{"formula": "ordered Rb0.5Li0.5F", "sg": "C2/c", "case": "+2.4% uniaxial strain parallel to [100]", "xc": "GGA-PBEsol", "remark": "doubtful", "hole mass (harmonic mean over directions) [m_e]": 5.584}
{"formula": "PbCdI4", "sg": "P3m1", "case": "+2.4% biaxial strain in the (0001) plane", "xc": "PET-OMAD-S+D3(BJ) (machine-learned potential)", "volume [Å³/atom]": 35.6}
{"formula": "ordered W0.5Mo0.5", "sg": "Cmmm", "case": "biaxial ε_∥ = -1%, (001) plane", "xc": "GGA-PBEsol", "remark": "doubtful: the k-mesh, or the interpolation on it, may be too coarse", "density of states within about 0.2 eV of the Fermi level [states/eV per atom]": 0.563}
{"formula": "zinc-blende CdS", "sg": "F-43m", "observed": "CdS (F-43m): highest zone-centre phonon = 246 cm⁻¹ (film, 4.1 nm, 100 K, in situ resonant Raman)", "xc": "GGA-PBEsol", "remark": "without LO-TO splitting", "highest zone-center phonon frequency [cm-1]": 232}
{"formula": "phenacite-type germanium nitride", "case": "-1.5% uniaxial strain parallel to [0001]", "xc": "GGA-PBEsol", "volume [Å³/atom]": 12.4}
{"formula": "Sc3AlN", "sg": "Pm-3m", "observed": "Young's modulus = 249 GPa (cubic)", "xc": "r²SCAN", "density of states within about 0.2 eV of the Fermi level [states/eV per atom]": 0.460, "shear modulus (Hill average) [GPa]": 92.84, "Young's modulus (Hill average) [GPa]": 219.8, "elastic constant C11 [GPa]": 240.2, "elastic constant C12 [GPa]": 53.75, "elastic constant C44 [GPa]": 92.58}
{"formula": "ZnSiO3", "sg": "C2/m", "case": "-0.75% uniaxial strain along [010]", "observed": "unstrained ZnSiO3 (C2/c): volume = 11.05 Å³/atom (diffraction)", "xc": "GGA-PBEsol", "volume [Å³/atom]": 9.4}
{"formula": "bismuth antimonate (BiSbO4)", "sg": "P-1", "case": "at 5 GPa", "xc": "WC", "remark": "doubtful: it includes the strain energy of another functional's geometry", "enthalpy relative to the P-4m2 structure [meV/atom]": -265.7}
{"formula": "WSSe", "sg": "P-3m1", "case": "biaxial ε_∥ = +1.2%, (0001) plane", "xc": "PET-OMat-S+D3(BJ) (machine-learned potential)", "volume [Å³/atom]": 19.1}
{"formula": "calcium stannate (CaSnO3)", "sg": "P4mm", "xc": "MACE-MPA-0+D3(BJ) (machine-learned potential)", "formation energy [eV/atom]": -2.38}
{"formula": "rock-salt indium nitride", "sg": "Fm-3m", "observed": "InN (P63mc): volume = 15.39 Å³/atom (diffraction)", "xc": "LDA", "volume [Å³/atom]": 12.2}
{"formula": "Al2BN3", "case": "free-standing 2D crystal, +1% equibiaxial in-plane strain", "xc": "GGA-PBEsol", "mean distance to the nearest neighbour [Å]": 1.593, "height between the outermost atoms [Å]": 0.000, "shortest distance from B to its first shell of neighbours [Å]": 1.480, "longest distance from B to its first shell of neighbours [Å]": 1.480}